DFT results

B4 MgO (under 3 GPa) was studied in GGA-PBEsol, where its mean electron effective mass equals 0.35 electron masses.
BaAl2Si2 [Pnma, orthorhombic] (-1.5% biaxial strain parallel to (001)) was studied in GGA-PBE, where its density of states within about 0.4 eV of the Fermi level equals 0.137 states/eV per atom.
Ti4Ta4CN7 [Amm2, orthorhombic] was studied in MACE-MPA-0 (machine-learned potential) (remark: without LO-TO splitting), where its highest zone-center phonon frequency equals 633 cm⁻¹.
Within LCBOP (force field), an isolated sheet of C (uniaxial strain εxx = -1.5%, x ∥ shortest lattice vector) (remark: without LO-TO splitting) is found to have a highest zone-center phonon frequency of 1590 cm⁻¹.
Within HSE, KBiHf2O6 [Pmm2, orthorhombic] is found to have a computed smallest direct gap of 4.543 eV.
Within GGA-PBE, Ag2CuSn [P21/m] (-0.5% uniaxial strain along [001]) is found to have a density of states within about 0.2 eV of the Fermi level of 0.248 states/eV per atom.
Within GGA-PBE, Na2SrSnO4 [P-6m2, hexagonal] is found to have a formation energy of -1.74 eV per atom.
Within DFT-LDA, MoCo2Al [Fm-3m, cubic] (-3% uniaxial deformation along [001]) is found to have a density of 8.377 g/cm³, a mean distance to the nearest neighbour of 2.495 Å, a shortest distance from Al to its first shell of neighbours of 2.495 Å, a longest distance from Al to its first shell of neighbours of 2.495 Å and a mean transverse strain of 1.422 %.
CsInCl4 [P42/nmc, tetragonal] (-1.5% biaxial strain parallel to (001)) was studied in GGA-PBEsol, where its volume equals 36.8 Å³ per atom.
Within PBE+D3(BJ), TaW3S2Se6 [Pm, monoclinic] (-1.5% uniaxial deformation along [001]) is found to have a lattice constant a of 5.692 Å, a lattice constant b of 3.283 Å, a lattice constant c of 12.32 Å, a density of 9.158 g/cm³, a mean distance to the nearest neighbour of 2.500 Å and a shortest distance from S to its first shell of neighbours of 2.424 Å.
Mg3GaP [Pm-3m, cubic] was studied in PET-MAD-S 1.6 (machine-learned potential) (remark: without LO-TO splitting), where its highest zone-center phonon frequency equals 485 cm⁻¹.
Within DFT-LDA, TaVS5 [I4mm, tetragonal] is found to have a volume of 30.0 Å³ per atom.
Within GGA-PBEsol, SnGe [F-43m, cubic] is found to have a formation energy of 0.03 eV per atom.
B27 TiSi (-0.8% uniaxial deformation along [010]) was studied in GGA-PBEsol, where its computed band gap equals 0.00 eV. In experiments on unstrained TiSi (Pnma), the band gap is 0 eV (metallic, no gap).
Within GGA-PBE, LaLuAl2O6 [R32, rhombohedral] (+1% biaxial strain parallel to (0001)) is found to have a strain normal to the (0001) plane of -0.468 %.
Within SevenNet-0+D3(BJ) (machine-learned potential), wurtzite MgTe [P63mc] (-3.6% biaxial strain in the (0001) plane, other dimensions held) is found to have an energy relative to the unstrained cell of 24.49 meV/atom and a mean in-plane stress, positive in tension of -3.615 GPa.
Within GGA-PBEsol, Ba2LaNbO6 [C2/m, monoclinic] (-3.6% biaxial strain parallel to (001)) is found to have a lattice constant a of 10.06 Å, a lattice constant b of 5.823 Å, a lattice constant c of 6.206 Å, a density of 6.553 g/cm³, a mean distance to the nearest neighbour of 2.158 Å and a shortest distance from Ba to its first shell of neighbours of 2.656 Å.
Sb4STe5 [Pm, monoclinic] (+1.5% uniaxial deformation along [001]) was studied in PBE+D3(BJ), where its computed band gap equals 0.20 eV.
Within DFT-LDA, Sc3InN4 [Pm-3m, cubic] is found to have a volume of 11.3 Å³ per atom.
Mn2AuSi [P4/mmm] was studied in PET-OMat-S (machine-learned potential), where its shear modulus (Hill average) equals 35.99 GPa, its Young's modulus (Hill average) equals 98.11 GPa, its elastic constant C11 equals 212.8 GPa, its elastic constant C12 equals 80.54 GPa, its elastic constant C13 equals 101.9 GPa and its elastic constant C33 equals 120.0 GPa.
An isolated sheet of NiSnO2Cl2 (uniaxial strain εxx = -0.75%, x ∥ shortest lattice vector) was studied in rSCAN (remark: doubtful), where its electron affinity equals 4.08 eV.
Within GGA-PBEsol, GaAl3O6 [Cm, monoclinic] (+1.5% biaxial strain parallel to (001), zero out-of-plane strain) is found to have a mean distance to the nearest neighbour of 1.813 Å, a shortest distance from O to its first shell of neighbours of 1.771 Å and a longest distance from O to its first shell of neighbours of 2.086 Å.
Within GGA-PBE, ScGaInAlO6 [Cm] (+1.6% uniaxial strain along [010]) is found to have a computed smallest direct gap of 2.959 eV.
Within PET-OMAD-S (machine-learned potential), Nb6As5P [C2] (+1% biaxial strain in the (001) plane) is found to have an energy relative to the unstrained cell of 3.465 meV/atom and a mean in-plane stress, positive in tension of 3.278 GPa.
NbC [P63/mmc, hexagonal] was studied in GGA-PBEsol, where its formation energy equals -0.54 eV per atom. In experiments on NbC (fcc, Fm-3m), the formation enthalpy is -140.6 kJ/mol (298 K).
Within GGA-PBEsol, tetragonal SrSnO3 [I4/mcm, tetragonal] is found to have a computed band gap of 1.41 eV. Measurements on SrSnO3 (perovskite, Pnma) find an optical gap of 4.06 eV.
Within GGA-PBE, HfVO4 [P21, monoclinic] is found to have a density of states within about 0.4 eV of the Fermi level of 0.398 states/eV per atom and a spin polarisation near the Fermi level of 97.80 %.
Within GGA-PBE, Zr3CN [R3c, rhombohedral] (+1.2% biaxial strain parallel to (0001)) is found to have a strain normal to the (0001) plane of -0.742 %.
cubic PbTiO3 [Pm-3m] (started as Pm-3m) was studied in GGA-PBEsol, where its volume equals 12.0 Å³ per atom. Experiment gives PbTiO3 (P4mm) a volume of 12.63 Å³/atom (diffraction).
TiO2 [P3221, trigonal] was studied in r²SCAN (remark: doubtful: it includes the strain energy of another functional's geometry), where its formation energy equals -3.22 eV per atom. As measured, TiO2 (rutile, P42/mnm) has a formation enthalpy of -944 kJ/mol (298 K).
Within DFT-LDA, Ba2ZrTiO6 [Fm-3m, cubic] (under 7.5 GPa) is found to have a mean electron effective mass of 0.57 electron masses.
SnSiO4 [Cmmm, orthorhombic] (-0.5% biaxial strain parallel to (001)) was studied in GW (G0W0 from PBE), where its computed smallest direct gap equals 4.239 eV.